DFT results

1. monoclinic Al2SeS (Cm, no. 8): PET-OMat-S+D3(BJ) (machine-learned potential) (remark: without LO-TO splitting) highest zone-center phonon frequency 477 cm⁻¹
2. α-BiB3O6 (C2), -2.4% uniaxial strain along [001], other dimensions held: PBEsol (remark: without LO-TO splitting) highest zone-center phonon frequency 1477 cm⁻¹ [measured: unstrained BiB3O6 (C2): highest zone-centre phonon = 1484 cm⁻¹ (single crystal, 300 K, polarized infrared reflectivity)]
3. diamond-structure Pb (Fd-3m): PBE (remark: without LO-TO splitting) highest zone-center phonon frequency 105 cm⁻¹
4. AuCu2In3 (P-3m1): PET-OMat-S (machine-learned potential) (remark: without LO-TO splitting) highest zone-center phonon frequency 226 cm⁻¹
5. theta-TaN (P-6m2, no. 187), -0.5% biaxial strain in the (0001) plane: PBEsol (remark: without LO-TO splitting) highest zone-center phonon frequency 561 cm⁻¹
6. hexagonal VC (P-6m2, no. 187): PET-OMat-S (machine-learned potential) (remark: without LO-TO splitting) highest zone-center phonon frequency 516 cm⁻¹
7. MoS2, sheet, on the lattice of MoSe2: PBE (remark: without LO-TO splitting) highest zone-center phonon frequency 436 cm⁻¹
8. rhombohedral Sn4GeS3Te2 (R3m, no. 160): PET-OMAD-S (machine-learned potential) (remark: without LO-TO splitting) highest zone-center phonon frequency 215 cm⁻¹
9. Al3PAs2 (Imm2): r2SCAN (remark: without LO-TO splitting) highest zone-center phonon frequency 422 cm⁻¹
10. Al5InGa2N2As6 (Pm): PET-MAD-S 1.6 (machine-learned potential) (remark: without LO-TO splitting) highest zone-center phonon frequency 658 cm⁻¹
11. B2 NiAl, +1.6% biaxial strain in the (110) plane, other dimensions held: EAM (force field) (remark: without LO-TO splitting) highest zone-center phonon frequency 315 cm⁻¹
12. hexagonal VAl (P-6m2, no. 187), on the lattice of TiAl: PBEsol (remark: without LO-TO splitting) highest zone-center phonon frequency 270 cm⁻¹
13. Ge3Si (C2/m): PBEsol (remark: without LO-TO splitting) highest zone-center phonon frequency 458 cm⁻¹
14. orthorhombic Fe2CoNi (Pmm2, no. 25): PET-OMat-S (machine-learned potential) (remark: without LO-TO splitting) highest zone-center phonon frequency 282 cm⁻¹
15. monoclinic BaPI (Cc, no. 9): PBE (remark: without LO-TO splitting) highest zone-center phonon frequency 199 cm⁻¹
16. trigonal BaSrMg4P4 (P-3m1, no. 164): PBE (remark: without LO-TO splitting) highest zone-center phonon frequency 355 cm⁻¹
17. CaF2-type CoSi2: r2SCAN (remark: without LO-TO splitting) highest zone-center phonon frequency 351 cm⁻¹
18. rhombohedral La4Y2O9 (R3, no. 146), +1% biaxial strain in the (0001) plane: r2SCAN (remark: without LO-TO splitting) highest zone-center phonon frequency 537 cm⁻¹
19. trigonal Zn6S5Te (P3m1, no. 156): Stillinger-Weber (force field) (remark: without LO-TO splitting) highest zone-center phonon frequency 455 cm⁻¹
20. cubic GaNi2Al (Fm-3m, no. 225): PET-OMat-S (machine-learned potential) (remark: without LO-TO splitting) highest zone-center phonon frequency 296 cm⁻¹
21. orthorhombic NiAl2 (Immm, no. 71), -0.8% biaxial strain in the (001) plane: r2SCAN (remark: without LO-TO splitting) highest zone-center phonon frequency 453 cm⁻¹
22. CaAuAs (P63/mmc), +2% biaxial strain in the (10-10) plane, other dimensions held: vdW-DF-cx (remark: without LO-TO splitting) highest zone-center phonon frequency 215 cm⁻¹
23. orthorhombic HfSiO4 (Cmmm, no. 65), +1.5% uniaxial strain along [001]: revPBE (remark: without LO-TO splitting) highest zone-center phonon frequency 821 cm⁻¹ [measured: unstrained HfSiO4 (I41/amd): highest zone-centre phonon = 1018 cm⁻¹ (Raman spectroscopy)]
24. CuCNTe (R3m): MACE-MPA-0 (machine-learned potential) (remark: without LO-TO splitting) highest zone-center phonon frequency 2221 cm⁻¹